Computed values

Q: What does PBEsol give for Mn2Fe3Pt3 (R3m) (P = 6 GPa) (remark: doubtful: the run may have ended in a false, metastable or unconverged electronic or spin state)?
A: The density of states within about 0.4 eV of the Fermi level is 1.085 states/eV per atom and the largest spin moment on one atom is 3.146 μB.

Task: estimate the r²SCAN result for Ba4Fe (Pm-3m).
Answer: density 3.606 g/cm³, mean distance to the nearest neighbour 3.536 Å, lattice constant a 6.532 Å and mean distance from the Fe site to its 6 nearest neighbours 3.266 Å

Task: estimate the r2SCAN+SOC result for CsHgTlCl6 (P312) (remark: doubtful).
Answer: hole mass (harmonic mean over directions) 4.851 m_e

Task: estimate the BEEF-vdW result for Ag8Tl (I4/mmm).
Answer: volume 19.6 Å³/atom

Task: estimate the rVV10 result for C6N6O3 (P21).
Answer: calculated band gap 2.54 eV

Q: What does SevenNet-l3i5 (machine-learned potential) give for MnFePtCo (Imm2) (-3.6% uniaxial deformation along [100])?
A: The energy relative to the unstrained cell is -0.462 meV/atom and the uniaxial stress, positive in tension is -0.243 GPa.

Q: What does r2SCAN+D4 give for Mg2AgF5 (Cmcm) ((001) plane strained biaxially by -1%)?
A: The energy relative to the unstrained cell is 1.063 meV/atom and the mean in-plane stress, positive in tension is -1.401 GPa.

Task: estimate the r²SCAN result for Ni3Pd3Ga2 (Pmmm).
Answer: volume 13.0 Å³/atom

Task: estimate the HSE06 result for MgZn3S3Te (P3m1) (+2.25% shear strain between [0001] and [1-100]).
Answer: calculated smallest direct gap 1.322 eV

Q: What does r²SCAN give for WVO4 (I41md) (-1.5% uniaxial deformation along [100])?
A: The volume is 10.4 Å³/atom.

Q: What does r2SCAN+D3(BJ) give for scandium disilicide (ScSi2) (Cmcm) ([010], [100] shear strain component = +3%)?
A: The density of states within about 0.2 eV of the Fermi level is 0.347 states/eV per atom, the energy relative to the unstrained cell is 4.063 meV/atom and the shear stress is 2.609 GPa.

Q: What does r2SCAN+rVV10 give for PbH3BrClF (Pnma)?
A: The mean electron effective mass is 1.63 m_e.

Task: estimate the LDA result for SnVPt2Se8 (P2/m).
Answer: density of states within about 0.4 eV of the Fermi level 0.402 states/eV per atom, spin polarisation near the Fermi level 38.90 % and largest spin moment on one atom 1.279 μB

Task: estimate the HSE06 result for a 2D sheet of tin monoxide (SnO) (remark: doubtful: this k-mesh is coarse for a metal).
Answer: electron affinity 2.09 eV

Task: estimate the PBEsol result for TiMo (P4/nmm) (cell parameters taken from MoW).
Answer: density of states within about 0.2 eV of the Fermi level 1.428 states/eV per atom and mean Fermi velocity 3.333 10⁵ m/s

Task: estimate the PBEsol result for Ca2MnS3 (P-3m1) (remark: not the ground state).
Answer: net magnetic moment 0.83 μB/atom

Q: What does HSE06 give for Cr4VSe8 (P-3m1)?
A: The calculated band gap is 0.00 eV.

Task: estimate the TPSSh result for CsScSe2 (Immm) (P = 8 GPa).
Answer: calculated band gap 1.89 eV

Q: What does PBEsol give for WTi4 (C2/m) (remark: without LO-TO splitting)?
A: The highest zone-center phonon frequency is 229 cm-1.

Task: estimate the MS-B86bl result for SrPdAuAsSb (P4/nmm).
Answer: formation energy -0.72 eV/atom

Q: What does MACE-MPA-0 (machine-learned potential) give for Cr3B2 (P4/mbm)?
A: The lowest optical phonon at the zone centre (negative if imaginary) is 178.1 cm⁻¹.

Q: What does PBEsol give for Sr2Au6In (Fm-3m) (P = 1 GPa)?
A: The volume is 22.8 Å³/atom.

Q: What does LAK give for NbN (Fm-3m) (remark: doubtful)?
A: The density of states within about 0.2 eV of the Fermi level is 0.452 states/eV per atom.

Q: What does HSE06+D3 give for ordered Ga0.625Al0.375Se0.625S0.375 (P3m1)?
A: The calculated band gap is 1.91 eV.

Task: estimate the r²SCAN result for PbMg2Se2Te (Immm) (+1.5% uniaxial deformation along [001]).
Answer: volume 26.1 Å³/atom

Q: What does r2SCAN+rVV10 give for TiMo3S2Te6 (P3m1)?
A: The lattice constant a is 3.480 Å, the lattice constant c is 27.42 Å, the density is 6.731 g/cm³, the mean distance to the nearest neighbour is 2.638 Å, the shortest distance from Te to its first shell of neighbours is 2.709 Å and the longest distance from Te to its first shell of neighbours is 2.740 Å.

Q: What does optB88-vdW give for RuNiCu (Imm2) (+1.6% uniaxial deformation along [010])?
A: The density of states within about 0.2 eV of the Fermi level is 1.606 states/eV per atom, the mean Fermi velocity is 1.978 10⁵ m/s, the energy relative to the unstrained cell is 1.211 meV/atom and the uniaxial stress, positive in tension is 1.571 GPa.

Q: What does LDA give for Sn3P4 (P-43m) ((111) plane strained biaxially by +1.6%)?
A: The calculated band gap is 0.58 eV.

Task: estimate the r²SCAN result for Co7CuN2 (P4/mmm).
Answer: density of states within about 0.2 eV of the Fermi level 0.659 states/eV per atom, spin polarisation near the Fermi level -66.88 % and largest spin moment on one atom 2.090 μB

Task: estimate the HSE06 result for Mo3Rh4Ir (Cmm2).
Answer: calculated band gap 0.00 eV

Measurements on unstrained PtCoO2 (delafossite 3R, R-3m) find a band gap of 0 eV (metallic, no gap).
Task: estimate the HISS result for PtCoO2 (R-3m) ([1-100], [0001] shear strain component = +1.12%).
Answer: calculated band gap 0.00 eV

Q: What does PBEsol+DMFT give for CoNi3Cu4 (Cmm2)?
A: The largest lasting moment of a d shell in the paramagnet is 1.366 μB, the largest instantaneous moment of a d shell is 1.740 μB and the mass enhancement of the quasiparticles is 3.607.